vdW-DF-C09 predicts that Mn2O3 (Ia-3) has a largest on-site spin moment of 3.781 μ_B. When Mn2O3 (Pbca) is measured, the ordered moment is 4.2 μB (for Mn, 2 K, neutron powder diffraction).
rSCAN predicts that AlGaTl$_{3}$Sb$_{5}$ (Imm2) (biaxial ε$_{∥}$ = +1.6%, (010) plane) has a N(E) within ~0.2 eV of E$_{F}$ of 0.054 states/eV per atom.
HSE12s+SOC predicts that Bi$_{2}$Sc$_{6}$SbTe$_{3}$ (C2/m) (biaxial ε$_{∥}$ = -4.5%, (001) plane) has a calculated VBM–CBM gap of 0.00 eV.
HSE06 gives Bi$_{2}$Na$_{3}$Cs$_{3}$ (P3m1) a calculated VBM–CBM gap of 0.20 eV.
GFN1-xTB (tight binding) gives Ti$_{5}$ZrO$_{8}$ (Cmmm) an average volume per atom of 10.0 A^3/atom.
r2SCAN-L gives In$_{2}$Ru (P4/mmm) a N(E) within ~0.4 eV of E$_{F}$ of 0.489 states/eV per atom.
MACE-MPA-0+D3(BJ) (machine-learned potential) predicts that MoWSn$_{2}$S$_{8}$ (P3m1) (-0.5% uniaxial deformation along [1$\bar{1}$00]) (remark: doubtful) has an average volume per atom of 19.4 A^3/atom.
HSE06 gives Ir$_{2}$Mn (C2/m) (remark: not the ground state; doubtful) a N(E) within ~0.2 eV of E$_{F}$ of 0.731 states/eV per atom.
HSE06 predicts that ZrYSbO$_{6}$ (P312) has a calculated VBM–CBM gap of 4.95 eV.
r2SCAN+SOC predicts that Ni5GaP (P4/mmm) (+2% biaxial strain in the (100) plane) has an average volume per atom of 11.5 A^3/atom.
HSE06 gives AgCaAsS$_{4}$ (C2) a crystal density of 3.113 g cm⁻³, a mean distance to the closest neighbouring atom of 2.305 angstrom, a cell parameter a of 9.248 angstrom, a cell length b of 25.37 angstrom, a cell length c of 6.556 angstrom and a ∠(a, c) of the conventional cell of 133.1 °.
RPA@r2SCAN gives NaHf2N3 (P-3m1) (remark: doubtful: it includes the strain energy of another functional's geometry) a ΔE$_{f}$ of -1.56 eV per atom.
PBEsol predicts that Rb2TlTb3S6 (C2/m) has an average volume per atom of 26.1 A^3/atom.
rev-vdW-DF2 predicts that SnGeS$_{2}$Se$_{2}$ (Cm) (ε$_{biax}$ = +2% in the (100) plane, all other strains zero) has a calculated VBM–CBM gap of 0.32 eV.
HSE06 predicts that Y2MnZrS6 (R3) has a calculated VBM–CBM gap of 2.60 eV.
MS2 predicts that MgScTa (I4mm) (on the lattice of MgScZr) has a calculated VBM–CBM gap of 0.00 eV.
WC predicts that GaTa$_{2}$ (I4/mmm) has a N(E) within ~0.2 eV of E$_{F}$ of 0.789 states/eV per atom and an average v$_{F}$ of 3.224 10⁵ m/s.
PBEsol predicts that Cr$_{3}$WNb$_{4}$N$_{4}$ (Amm2) has a ΔE$_{f}$ of -0.89 eV per atom.
PBEsol+D3 gives magnesium germanium phosphide (I$\bar{4}$2d) (biaxial ε$_{∥}$ = +3%, (001) plane) a m$_{e}$* of 0.37 m_0.
PBEsol predicts that Ta2Ge (I4/mcm) has a ΔE$_{f}$ of -0.34 eV per atom.
optB88-vdW gives Ta2CoAl3 (P63/mmc) (remark: doubtful: it includes the strain energy of another functional's geometry) a ΔE$_{f}$ of -0.38 eV per atom.
r2SCAN predicts that stillwellite-type calcium borophosphate has a m$_{e}$* of 0.52 m_0.
SOGGA predicts that RuZr$_{6}$O (P$\bar{1}$) has a N(E) within ~0.2 eV of E$_{F}$ of 0.615 states/eV per atom.
HSE06 predicts that Ta$_{3}$Pb$_{4}$NaO$_{12}$ (Im$\bar{3}$m) has a ΔE$_{f}$ of -2.03 eV per atom.